Calculated properties

formula; space group; case; lab value; method; remark; result
BiCuBaSe₃; P2₁/m, monoclinic; -; -; PBEsol; -; "shear modulus (Hill average) 23.34 GPa; Young's modulus (Hill average) 59.36 GPa; Poisson's ratio (Hill average) 0.272; longitudinal speed of sound in a polycrystal 3.364 km/s; transverse speed of sound in a polycrystal 1.883 km/s"
AlCuNiW; F-43m, cubic; -; -; MN12-SX; -; "density of states within about 0.2 eV of the Fermi level 0.606 states/eV per atom; mean Fermi velocity 4.791 10⁵ m/s"
ZrTi₄N₄; I4/m, tetragonal; -3% (001) biaxial strain; -; MACE-MPA-0 (machine-learned potential); -; volume 10.8 Å³ per atom
HgLi₂Te₂; I4/mmm, tetragonal; -; -; PBEsol; -; volume 29.3 Å³ per atom
Hg4ZnS5; I-4m2; -; -; HSE06; -; calculated band gap 0.75 eV
Ag₂In₂AuSb; R-3m, rhombohedral; -; -; PET-OMAD-S (machine-learned potential); -; "elastic constant C44 10.03 GPa; Poisson's ratio (Hill average) 0.441; longitudinal speed of sound in a polycrystal 2.921 km/s; transverse speed of sound in a polycrystal 0.947 km/s; elastic Debye temperature 112.8 K"
LuLa₃Se₄F₄; Imm2, orthorhombic; -; -; PBEsol; -; formation energy -2.86 eV per atom
LiKSe; P-6m2, hexagonal; -; -; SevenNet-0 (machine-learned potential); -; lowest optical phonon at the zone centre (negative if imaginary) 73.03 cm⁻¹
ZrIn₂MgN₄; I-42m, tetragonal; -; -; PBEsol; -; elastic Debye temperature 394.9 K
GaIn₄As₅; I-4, tetragonal; -; In0.8Ga0.2As (alloy, zinc blende, F-43m): band gap 0.55 eV (film, 77 K, photoluminescence); HSEsol; -; calculated band gap 0.40 eV
PtSnTiS₆; R3, rhombohedral; -2.4% (0001) biaxial strain; -; HSEsol+SOC; -; calculated band gap 1.54 eV
Hg2Zn3STe4; R3m; -; -; PBEsol; -; bulk modulus 48 GPa
Ca2Co4B4ON; Cmmm; -; -; WC; doubtful: it includes the strain energy of another functional's geometry; energy of mixing from CaCo2B2N and CaCo2B2O in the I4/mmm structure -5.727 meV/atom
ZnY₂Sb; Amm2, orthorhombic; -; -; LDA (VWN); -; "density of states within about 0.2 eV of the Fermi level 0.783 states/eV per atom; mean Fermi velocity 3.003 10⁵ m/s"
In₃Rh₂Zr₃; P-62m, hexagonal; -; -; PBEsol; -; "density of states within about 0.2 eV of the Fermi level 0.453 states/eV per atom; shear modulus (Hill average) 61.44 GPa; Young's modulus (Hill average) 159.4 GPa; elastic constant C11 215.7 GPa; elastic constant C12 98.53 GPa; elastic constant C13 93.26 GPa"
Cs2RbRhF6; R-3; -; -; PBEsol; without LO-TO splitting; highest zone-center phonon frequency 532 cm⁻¹
WMoSc₄N₈; F222, orthorhombic; -; -; MS-B86bl; -; volume 13.2 Å³ per atom
IrPdLaGe₂; I-4m2, tetragonal; -; -; BLYP; -; density of states within about 0.2 eV of the Fermi level 0.848 states/eV per atom
SnSiGe2; Pm; -; -; OFR2; -; density of states within about 0.2 eV of the Fermi level 0.025 states/eV per atom
bismuthinite (Bi₂S₃); -; uniaxial strain ∥ [001]: -0.8%; unstrained Bi2S3 (Pnma): volume 25.36 Å³/atom (diffraction); rVV10; -; volume 25.9 Å³ per atom
Nb4Co4Ga2BiSb; I-4; -; -; HSE06; -; calculated band gap 1.29 eV
GeSc2Se4; R3m; -; -; LDA; without LO-TO splitting; highest zone-center phonon frequency 295 cm⁻¹
In₂Ga₂TeS₃Se₂; P1, triclinic; -; -; PBEsol; -; bulk modulus 27 GPa
Sc3NiGa3Si2; P-62m; -; -; PBEsol; without LO-TO splitting; highest zone-center phonon frequency 348 cm⁻¹